First-principles data

Formula	Space group	Case	Method	Remark	Highest-frequency Γ mode without LO–TO splitting [cm⁻¹]	experiment
AsLu2Te	P63/mmc, No. 194	-	DFT (r2SCAN)	without LO-TO splitting	204	-
F3TlYb	Pm-3m, No. 221	-	SevenNet-l3i5 (machine-learned potential)	without LO-TO splitting	367	-
Li3N	P6/mmm	+1% biaxial strain in the (0001) plane	r2SCAN+D4	without LO-TO splitting	695	-
HfPt3Zn2	P4/mmm, No. 123	-	PET-MAD-S 1.6 (machine-learned potential)	doubtful: it relaxed to a cell whose proportions differ from the given one's by over 8%; without LO-TO splitting	193	-
MgPd2SrZn	I-4m2, No. 119	-	DFT-PBEsol	without LO-TO splitting	265	-
BaCaCu8Sb4	C2/m	-	MACE-MPA-0 (machine-learned potential)	without LO-TO splitting	217	-
C2Sr	P-1, No. 2	lattice fixed to that of CaC2	DFT-PBEsol	without LO-TO splitting	1928	unstrained C2Sr (I4/mmm): highest zone-centre phonon 1852 cm⁻¹ (Raman)
CO2	P42/mnm	-	optB88-vdW	without LO-TO splitting	2263	CO2 (alpha-CO2 (cubic), Pa-3): highest zone-centre phonon 2344 cm⁻¹ (film, 65 K, infrared transmission spectroscopy)
ordered Hg0.5Cd0.5S	R3m, No. 160	-	DFT-PBEsol	without LO-TO splitting	291	-
K3Ca2F7	I4/mmm	-	PET-MAD-S 1.6 (machine-learned potential)	without LO-TO splitting	458	-
Y2ScAlO6	R-3	+1.6% uniaxial strain along [0001], other dimensions held	DFT-PBEsol	without LO-TO splitting	699	-
Co2FeZr2	Immm, No. 71	-	SevenNet-l3i5 (machine-learned potential)	without LO-TO splitting	273	-
C18H14O2Se2	P-1, No. 2	under 4 GPa	r2SCAN+D3(BJ)	without LO-TO splitting	3220	-
BaCdAu2As2	P-3m1	-	PET-OMat-S (machine-learned potential)	without LO-TO splitting	140	-
C16H22S8	P-1	-	rVV10	without LO-TO splitting	3052	-
Ti2NiCd5	I4/mmm	-	DFT-PBEsol	without LO-TO splitting	245	-
NiAgCu6	P2/m	-	SevenNet-0 (machine-learned potential)	without LO-TO splitting	257	-
HgMnTe2	P3m1, No. 156	-	PET-OMat-S (machine-learned potential)	not the ground state; without LO-TO splitting	170	-
Au2NiSn	P4/mmm, No. 123	-	DFT (r2SCAN)	without LO-TO splitting	181	-
Ti2WGa2	P4/mbm	-	PET-OMat-S (machine-learned potential)	without LO-TO splitting	352	-
CuPtF6	P-31c	-	DFT-PBEsol	without LO-TO splitting	554	-
CoNi4Pd	C2/m, No. 12	-	PET-OMat-S (machine-learned potential)	without LO-TO splitting	278	-
BiCuIn8Ni2	P422, No. 89	-	DFT-PBEsol	without LO-TO splitting	194	-
Ga6InN7	R3m, No. 160	-	PET-OMAD-S+D3(BJ) (machine-learned potential)	without LO-TO splitting	727	-